GaAlB2S6 (P1, #1); a learned potential, on a structure that the potential relaxed and DFT didn't; mean atomic volume of the structure optimised with a machine-learned potential and not with DFT: 16.80 A^3/atom; MLIP formation energy (MLIP-relaxed structure, no DFT relaxation): -0.753 eV per atom; machine-learned force field energy above the hull of competing phases (MLFF-optimised geometry, not optimised by DFT): 53 meV per atom
Na3PO4 (R3c, #161); a learned potential, on a structure that the potential relaxed and DFT didn't; mean atomic volume of the structure optimised with a machine-learned potential and not with DFT: 12.48 A^3/atom; MLIP formation energy (MLIP-relaxed structure, no DFT relaxation): -2.451 eV per atom; machine-learned force field energy above the hull of competing phases (MLFF-optimised geometry, not optimised by DFT): 27 meV per atom [measured: Na3PO4 (P-421c): formation enthalpy = -2.4841 eV/atom (298 K)]
SrRuN2 (P4/mmm); a learned potential, on a structure that the potential relaxed and DFT didn't; mean atomic volume of the structure optimised with a machine-learned potential and not with DFT: 14.04 A^3/atom; MLIP formation energy (MLIP-relaxed structure, no DFT relaxation): -0.254 eV per atom; machine-learned force field energy above the hull of competing phases (MLFF-optimised geometry, not optimised by DFT): 88 meV per atom
SrBeCrN3 (P312, #149); a learned potential, on a structure that the potential relaxed and DFT didn't; mean atomic volume of the structure optimised with a machine-learned potential and not with DFT: 14.09 A^3/atom; MLIP formation energy (MLIP-relaxed structure, no DFT relaxation): -0.685 eV per atom; machine-learned force field energy above the hull of competing phases (MLFF-optimised geometry, not optimised by DFT): 222 meV per atom
NbNiB2 (Pnma, #62); a learned potential, on a structure that the potential relaxed and DFT didn't; mean atomic volume of the structure optimised with a machine-learned potential and not with DFT: 9.55 A^3/atom; MLIP formation energy (MLIP-relaxed structure, no DFT relaxation): -0.626 eV per atom; machine-learned force field energy above the hull of competing phases (MLFF-optimised geometry, not optimised by DFT): 17 meV per atom
BaAlPH2 (Pnma, #62); a learned potential, on a structure that the potential relaxed and DFT didn't; mean atomic volume of the structure optimised with a machine-learned potential and not with DFT: 22.45 A^3/atom; MLIP formation energy (MLIP-relaxed structure, no DFT relaxation): -0.664 eV per atom; machine-learned force field energy above the hull of competing phases (MLFF-optimised geometry, not optimised by DFT): 65 meV per atom
Li3AlTiO5 (P4/nmm, #129); a learned potential, on a structure that the potential relaxed and DFT didn't; mean atomic volume of the structure optimised with a machine-learned potential and not with DFT: 9.97 A^3/atom; MLIP formation energy (MLIP-relaxed structure, no DFT relaxation): -2.840 eV per atom; machine-learned force field energy above the hull of competing phases (MLFF-optimised geometry, not optimised by DFT): 144 meV per atom
Ca6Ni23 (Fm-3m, #225); a learned potential, on a structure that the potential relaxed and DFT didn't; mean atomic volume of the structure optimised with a machine-learned potential and not with DFT: 14.05 A^3/atom; MLIP formation energy (MLIP-relaxed structure, no DFT relaxation): -0.055 eV per atom; machine-learned force field energy above the hull of competing phases (MLFF-optimised geometry, not optimised by DFT): 44 meV per atom
Ni6P4O17 (P-1, #2); a learned potential, on a structure that the potential relaxed and DFT didn't; mean atomic volume of the structure optimised with a machine-learned potential and not with DFT: 11.25 A^3/atom; MLIP formation energy (MLIP-relaxed structure, no DFT relaxation): -1.864 eV per atom; machine-learned force field energy above the hull of competing phases (MLFF-optimised geometry, not optimised by DFT): 106 meV per atom
BaNbN2 (P4/nmm, #129); a learned potential, on a structure that the potential relaxed and DFT didn't; mean atomic volume of the structure optimised with a machine-learned potential and not with DFT: 16.82 A^3/atom; MLIP formation energy (MLIP-relaxed structure, no DFT relaxation): -1.029 eV per atom; machine-learned force field energy above the hull of competing phases (MLFF-optimised geometry, not optimised by DFT): 140 meV per atom
CsCo2ClF5 (Ima2, #46); a learned potential, on a structure that the potential relaxed and DFT didn't; mean atomic volume of the structure optimised with a machine-learned potential and not with DFT: 17.04 A^3/atom; MLIP formation energy (MLIP-relaxed structure, no DFT relaxation): -2.251 eV per atom; machine-learned force field energy above the hull of competing phases (MLFF-optimised geometry, not optimised by DFT): 35 meV per atom
RbLi4GaO4 (C2221); a learned potential, on a structure that the potential relaxed and DFT didn't; mean atomic volume of the structure optimised with a machine-learned potential and not with DFT: 11.58 A^3/atom; MLIP formation energy (MLIP-relaxed structure, no DFT relaxation): -2.078 eV per atom; machine-learned force field energy above the hull of competing phases (MLFF-optimised geometry, not optimised by DFT): 52 meV per atom
Nb2Co3Sn2 (P-4m2); a learned potential, on a structure that the potential relaxed and DFT didn't; mean atomic volume of the structure optimised with a machine-learned potential and not with DFT: 15.69 A^3/atom; MLIP formation energy (MLIP-relaxed structure, no DFT relaxation): -0.196 eV per atom; machine-learned force field energy above the hull of competing phases (MLFF-optimised geometry, not optimised by DFT): 102 meV per atom
NaVN2 (P63/mmc, #194); a learned potential, on a structure that the potential relaxed and DFT didn't; mean atomic volume of the structure optimised with a machine-learned potential and not with DFT: 10.17 A^3/atom; MLIP formation energy (MLIP-relaxed structure, no DFT relaxation): -0.507 eV per atom; machine-learned force field energy above the hull of competing phases (MLFF-optimised geometry, not optimised by DFT): 157 meV per atom
ZrBrCl (P21/m, #11); a learned potential, on a structure that the potential relaxed and DFT didn't; mean atomic volume of the structure optimised with a machine-learned potential and not with DFT: 23.44 A^3/atom; MLIP formation energy (MLIP-relaxed structure, no DFT relaxation): -1.672 eV per atom; machine-learned force field energy above the hull of competing phases (MLFF-optimised geometry, not optimised by DFT): 42 meV per atom
LiNd3YbNiO8 (Amm2); a learned potential, on a structure that the potential relaxed and DFT didn't; mean atomic volume of the structure optimised with a machine-learned potential and not with DFT: 12.54 A^3/atom; MLIP formation energy (MLIP-relaxed structure, no DFT relaxation): -3.095 eV per atom; machine-learned force field energy above the hull of competing phases (MLFF-optimised geometry, not optimised by DFT): 27 meV per atom
AlH12SeBrO9 (R3, #146); a learned potential, on a structure that the potential relaxed and DFT didn't; mean atomic volume of the structure optimised with a machine-learned potential and not with DFT: 9.56 A^3/atom; MLIP formation energy (MLIP-relaxed structure, no DFT relaxation): -1.269 eV per atom; machine-learned force field energy above the hull of competing phases (MLFF-optimised geometry, not optimised by DFT): 41 meV per atom
TlCuC2N2 (C2/m); a learned potential, on a structure that the potential relaxed and DFT didn't; mean atomic volume of the structure optimised with a machine-learned potential and not with DFT: 18.55 A^3/atom; MLIP formation energy (MLIP-relaxed structure, no DFT relaxation): 0.335 eV per atom; machine-learned force field energy above the hull of competing phases (MLFF-optimised geometry, not optimised by DFT): 350 meV per atom
Li4SbO5 (P1, #1); a learned potential, on a structure that the potential relaxed and DFT didn't; mean atomic volume of the structure optimised with a machine-learned potential and not with DFT: 9.47 A^3/atom; MLIP formation energy (MLIP-relaxed structure, no DFT relaxation): -1.961 eV per atom; machine-learned force field energy above the hull of competing phases (MLFF-optimised geometry, not optimised by DFT): 70 meV per atom
BaAlSbH2 (Pnma); a learned potential, on a structure that the potential relaxed and DFT didn't; mean atomic volume of the structure optimised with a machine-learned potential and not with DFT: 27.12 A^3/atom; MLIP formation energy (MLIP-relaxed structure, no DFT relaxation): -0.521 eV per atom; machine-learned force field energy above the hull of competing phases (MLFF-optimised geometry, not optimised by DFT): 72 meV per atom
K2CoO3 (Cmcm, #63); a learned potential, on a structure that the potential relaxed and DFT didn't; mean atomic volume of the structure optimised with a machine-learned potential and not with DFT: 19.57 A^3/atom; MLIP formation energy (MLIP-relaxed structure, no DFT relaxation): -1.225 eV per atom; machine-learned force field energy above the hull of competing phases (MLFF-optimised geometry, not optimised by DFT): 217 meV per atom
BaCoN (Cmcm); a learned potential, on a structure that the potential relaxed and DFT didn't; mean atomic volume of the structure optimised with a machine-learned potential and not with DFT: 20.87 A^3/atom; MLIP formation energy (MLIP-relaxed structure, no DFT relaxation): -0.440 eV per atom; machine-learned force field energy above the hull of competing phases (MLFF-optimised geometry, not optimised by DFT): 28 meV per atom
ErPdB4 (Pbam, #55); a learned potential, on a structure that the potential relaxed and DFT didn't; mean atomic volume of the structure optimised with a machine-learned potential and not with DFT: 10.22 A^3/atom; MLIP formation energy (MLIP-relaxed structure, no DFT relaxation): -0.489 eV per atom; machine-learned force field energy above the hull of competing phases (MLFF-optimised geometry, not optimised by DFT): 78 meV per atom
TlPdSb2O8 (P-1); a learned potential, on a structure that the potential relaxed and DFT didn't; mean atomic volume of the structure optimised with a machine-learned potential and not with DFT: 11.89 A^3/atom; MLIP formation energy (MLIP-relaxed structure, no DFT relaxation): -1.195 eV per atom; machine-learned force field energy above the hull of competing phases (MLFF-optimised geometry, not optimised by DFT): 9 meV per atom
Li6GaSi (R-3m); a learned potential, on a structure that the potential relaxed and DFT didn't; mean atomic volume of the structure optimised with a machine-learned potential and not with DFT: 15.12 A^3/atom; MLIP formation energy (MLIP-relaxed structure, no DFT relaxation): -0.212 eV per atom; machine-learned force field energy above the hull of competing phases (MLFF-optimised geometry, not optimised by DFT): 56 meV per atom
LiTiRuO4 (Imm2, #44); a learned potential, on a structure that the potential relaxed and DFT didn't; mean atomic volume of the structure optimised with a machine-learned potential and not with DFT: 10.13 A^3/atom; MLIP formation energy (MLIP-relaxed structure, no DFT relaxation): -2.262 eV per atom; machine-learned force field energy above the hull of competing phases (MLFF-optimised geometry, not optimised by DFT): 24 meV per atom
K5MnMoO7 (P-1); a learned potential, on a structure that the potential relaxed and DFT didn't; mean atomic volume of the structure optimised with a machine-learned potential and not with DFT: 18.20 A^3/atom; MLIP formation energy (MLIP-relaxed structure, no DFT relaxation): -1.929 eV per atom; machine-learned force field energy above the hull of competing phases (MLFF-optimised geometry, not optimised by DFT): 68 meV per atom
Na3BO3 (Cmc21, #36); a learned potential, on a structure that the potential relaxed and DFT didn't; mean atomic volume of the structure optimised with a machine-learned potential and not with DFT: 11.81 A^3/atom; MLIP formation energy (MLIP-relaxed structure, no DFT relaxation): -2.226 eV per atom; machine-learned force field energy above the hull of competing phases (MLFF-optimised geometry, not optimised by DFT): -69 meV per atom [measured: Na3BO3 (P21/c): volume = 12.18 Å³/atom (diffraction)]
La2PtSn (Amm2); a learned potential, on a structure that the potential relaxed and DFT didn't; mean atomic volume of the structure optimised with a machine-learned potential and not with DFT: 27.94 A^3/atom; MLIP formation energy (MLIP-relaxed structure, no DFT relaxation): -0.955 eV per atom; machine-learned force field energy above the hull of competing phases (MLFF-optimised geometry, not optimised by DFT): 73 meV per atom
Y2Hg (I4/mcm, #140); a learned potential, on a structure that the potential relaxed and DFT didn't; mean atomic volume of the structure optimised with a machine-learned potential and not with DFT: 28.21 A^3/atom; MLIP formation energy (MLIP-relaxed structure, no DFT relaxation): -0.400 eV per atom; machine-learned force field energy above the hull of competing phases (MLFF-optimised geometry, not optimised by DFT): 114 meV per atom
Li11BiO8 (P-3m1, #164); a learned potential, on a structure that the potential relaxed and DFT didn't; mean atomic volume of the structure optimised with a machine-learned potential and not with DFT: 8.78 A^3/atom; MLIP formation energy (MLIP-relaxed structure, no DFT relaxation): -1.911 eV per atom; machine-learned force field energy above the hull of competing phases (MLFF-optimised geometry, not optimised by DFT): 38 meV per atom
SrY2TiO6 (Pc, #7); a learned potential, on a structure that the potential relaxed and DFT didn't; mean atomic volume of the structure optimised with a machine-learned potential and not with DFT: 12.86 A^3/atom; MLIP formation energy (MLIP-relaxed structure, no DFT relaxation): -3.648 eV per atom; machine-learned force field energy above the hull of competing phases (MLFF-optimised geometry, not optimised by DFT): 83 meV per atom